We ran r2SCAN meta-GGA on the AgO7PbRu2 (101) surface (Imma) and found that its surface formation energy is 1.0 J/m².
When S40Ti39 (Cm) is calculated with DFT (PBEsol), the ΔHf is -1.6 eV per atom.
When InMgS4Sc (P2/c) is calculated with r²SCAN+rVV10, the magnetic moment per atom is 0.0 μB per atom.
We ran r2SCAN meta-GGA on beta-tellurium trioxide and found that its atomic volume is 11 Å3/atom. Experiment gives it a volume of 11.27 Å³/atom (diffraction).
We ran r2SCAN meta-GGA on LuO3V perovskite and found that its calculated bandgap energy is 0.3 eV.
We ran r2SCAN meta-GGA on the (0001) surface of WOs2C2 (P63/mmc) and found that its surface formation energy is 3.4 J/m².
We ran r2SCAN meta-GGA on the MgO5Si2 (010) surface (Cmme) and found that its surface formation energy is 1.1 J/m².
When Ag2BeS4Si (Pc) is calculated with r²SCAN+rVV10, the incompressibility is 77 GPa.